Calculated properties

* C2Ge2NbSi3 [Amm2], pressurized to 2.5 GPa: PET-MAD-S 1.6 (machine-learned potential) (remark: doubtful: it relaxed to a cell whose proportions differ from the given one's by over 8%) V/N 15 Å³ per atom
* As2Ga5InSb4 [P3m1]: DFT (PBEsol) V/N 28 Å³ per atom
* C2CaO6Sr [Pmc2_1], (001) biaxial strain, ε = +0.75%: DFT (PBE) V/N 13 Å³ per atom [experiment: unstrained C2CaO6Sr (Pmc21): volume 12.24 Å³/atom (diffraction)]
* stannite-type Cu2S4SnZn, (100) biaxial strain, ε = +1.6%: DFT (PBE) V/N 21 Å³ per atom [experiment: unstrained Cu2S4SnZn (I-4): volume 20.02 Å³/atom (293 K, diffraction)]